First-principles data

trigonal CoAgNi (P3m1, trigonal) | PBEsol (remark: doubtful) | calculated band gap 0.00 eV
rhombohedral TiRuO3 (R3c, rhombohedral) | LDA (remark: doubtful: the gap is so narrow that the bands may be inverted) | effective mass of electrons 0.71 m_0
calcium hydride bromide, atomically thin sheet | r²SCAN+D3(BJ)-ATM+SOC | conduction band minimum below the vacuum level 2.42 eV
LiCoGaF6 (P321) | PBE+U | net spin moment 0.33 Bohr magnetons per atom
orthorhombic NbWGe2 (Pmmm, orthorhombic), pressure: 3 GPa | SCAN | average DOS within approximately ±0.2 eV of the Fermi level 0.529 states/eV per atom | average Fermi velocity 6.770 10⁵ m/s
rhombohedral PbBi2S2Te2 (R-3m, rhombohedral) | PBE | calculated band gap 0.35 eV
trigonal MgCd2S2Se (P3m1, trigonal) | revTPSS (remark: doubtful: it includes the strain energy of another functional's geometry) | E_form -0.83 eV/atom
tetragonal Fe2PtPd (P4/mmm, tetragonal), -1% biaxial strain parallel to (100) | r²SCAN | net spin moment 1.74 Bohr magnetons per atom
SiGe5N8 (R-3m), +2.25% shear strain between [11-20] and [1-100] | PBEsol | mean distance to the closest neighbouring atom 1.913 Å | shortest Si–X distance (X in the first shell) 1.915 Å | longest center-to-vertex distance in the Si coordination polyhedron 1.929 Å
triclinic Cs2BiSbO4 (P1, triclinic) | MACE-MPA-0+D3(BJ) (machine-learned potential) | transverse wave speed cT in a polycrystalline solid 1.448 km/s | θD from elastic constants 167.1 K
GeBi2Te4, atomically thin sheet | HSE06@PBE | calculated Eg^dir 1.496 eV
tetragonal yttrium tantalate (P-4m2, tetragonal), pressure: 2 GPa | MACE-MPA-0 (machine-learned potential) | average volume per atom 11.5 Å³ per atom [lab value: YTaO4 (P2/c) at ambient pressure: volume = 12.22 Å³/atom (diffraction)]
orthorhombic Fe7Co (Cmmm, orthorhombic), +1.2% [010]/[001] shear strain | PET-OMat-S (machine-learned potential) | E_strain 0.281 meV per atom | τ_shear 0.674 GPa
monoclinic Ti2SiO6 (C2, monoclinic), uniaxially strained by -3% along [001] | GW (G0W0 from PBE) | calculated Eg^dir 6.329 eV
CaCl2-type platinum dioxide, +1.2% biaxial strain parallel to (001) | PET-OMat-S (machine-learned potential) | E_strain 3.190 meV per atom | average of the two in-plane principal stresses (tension taken as positive) 3.768 GPa
cadmium bromide, atomically thin sheet | revPBE+D3(BJ) | valence band maximum below the vacuum level 7.09 eV
rhombohedral In2SbCl (R-3m, rhombohedral) | PBEsol | average DOS within approximately ±0.2 eV of the Fermi level 0.485 states/eV per atom | average Fermi velocity 5.096 10⁵ m/s
GeTe (P63/mmc) | r²SCAN | average DOS within approximately ±0.2 eV of the Fermi level 0.139 states/eV per atom | total energy with respect to the NaCl-type structure 64.53 meV per atom
InAlN2 (P3m1) | LDA | bulk elastic modulus 164 GPa
hexagonal TiMoN2 (P63/mmc, hexagonal) | SevenNet-l3i5 (machine-learned potential) | VRH shear modulus G 89.66 GPa | VRH Young's modulus 240.6 GPa | second-order elastic constant C11 395.4 GPa | second-order elastic constant C12 227.6 GPa | second-order elastic constant C13 113.4 GPa | second-order elastic constant C33 584.9 GPa
monoclinic HfZr3N4 (C2/m, monoclinic), uniaxially strained by +0.8% along [010] | SevenNet-0 (machine-learned potential) | average volume per atom 12.2 Å³ per atom
zincite (zinc oxide), uniaxially strained by -2% along [1-100] | LDA | average volume per atom 11.3 Å³ per atom [lab value: unstrained ZnO (P63mc): volume = 11.90 Å³/atom (293 K, diffraction)]
hexagonal Ta2Nb3N5 (P-6m2, hexagonal) | PET-OMat-S (machine-learned potential) | E_form -1.17 eV/atom
rhombohedral MgZn4O5 (R3m, rhombohedral) | PBEsol | a-axis length 3.228 Å | cell length c 39.39 Å | crystal density 5.127 g/cm^3 | mean distance to the closest neighbouring atom 1.972 Å
wurtzite aluminum antimonide (P63mc, hexagonal) | r²SCAN | average volume per atom 29.6 Å³ per atom [lab value: AlSb (F-43m): volume = 28.86 Å³/atom (diffraction)]
rhombohedral Ta3MoO6 (R3, rhombohedral) | PBE (remark: doubtful: it includes the strain energy of another functional's geometry) | E_form -2.04 eV/atom
Bi (Im-3m) | PBE | average volume per atom 31.7 Å³ per atom [lab value: Bi (R-3m): volume = 34.99 Å³/atom (4 K, diffraction)]
orthorhombic WAl (Cmme, orthorhombic) | r²SCAN | average DOS within approximately ±0.2 eV of the Fermi level 0.556 states/eV per atom | average Fermi velocity 4.879 10⁵ m/s
trigonal Ga5AlAs6 (P3m1, trigonal) | PBEsol | second-order elastic constant C33 142.1 GPa | second-order elastic constant C44 36.72 GPa | isotropic Poisson ratio (VRH) 0.257 | hardness (Vickers, empirical estimate) 6.268 GPa | longitudinal sound speed in the polycrystalline material 5.054 km/s | transverse wave speed cT in a polycrystalline solid 2.892 km/s
thortveitite-type indium disilicate, constrained to the In2Ge2O7 lattice | PBE | calculated band gap 1.93 eV
AgPb4Se4S4 (R3m) | PET-OMAD-S (machine-learned potential) | E_form -0.06 eV/atom
InAlSb2 (P3m1), +2% uniaxial strain along [11-20] | GLLB-SC | effective mass of electrons 0.06 m_0